DFT results

Within r²SCAN, Mn4Al5Bi in P4/nmm is found to have a net magnetization of 0.00 μ_B/atom.
Within r²SCAN, Sr₆ScAl(BO₃)₆ in R-3 is found to have a bulk elastic modulus of 99 GPa.
Nd₂MgGeO₆ in P2₁/c was studied in HSE06, where its ε_∞ equals 3.99, its minimum optical phonon frequency at q = 0 equals 95 1/cm and its highest phonon frequency at Γ with the non-analytical term correction equals 712 1/cm.
Within r²SCAN, Rb₂WO₄ in I4/mmm is found to have a cell volume per atom of 16.0 Å³/atom. When Rb2WO4 (C2/m) is measured, the volume is 20.38 Å³/atom (diffraction).
Within r²SCAN, Zr3TiN4 in R-3m is found to have a mass density of 6.86 g/cc, a formation energy ΔE_cp relative to the most competing phases of 48 meV/atom, a cohesive energy of 7.02 eV per atom and a DOS(E_F) of 0.34 per eV per atom.
Ti10Mo6N15 in Im-3m was studied in r²SCAN, where its net magnetization equals 0.00 μ_B/atom.
TbFeSi₂ in P2₁/m was studied in r²SCAN, where its cell volume per atom equals 16.3 Å³/atom.
Within r²SCAN, PrScS₃ in Pnma is found to have an E_f of -2.32 eV per atom.
Within r²SCAN, MoRhB₄ in Pmma is found to have a cell volume per atom of 9.2 Å³/atom.
Within r²SCAN+rVV10, ordered Cs₀.₅Li₀.₅Sn in R-3m is found to have a cell volume per atom of 34.6 Å³/atom.
Within r²SCAN, the (010) surface of MgCdTa4O12 in Cmmm is found to have a specific surface energy of 0.90 J/m2.
Cs₄KAu₄Br in P4/mmm was studied in r²SCAN+rVV10, where its net magnetization equals 0.00 μ_B/atom.
Within HSE06, KGaAl₄O₂N₄ in I-4m2 is found to have a computed band gap E_g of 4.89 eV.
Within r²SCAN+rVV10, Sr4SiP4 in P-43n is found to have a cell volume per atom of 26.5 Å³/atom.
The (112) surface of ZrAs2 in I4/mcm was studied in r²SCAN, where its WF equals 4.50 eV.
Within HSEsol, Tl₂Mg₇Zn₁₅Te₂₄ in P1 is found to have an E_f of -0.63 eV per atom.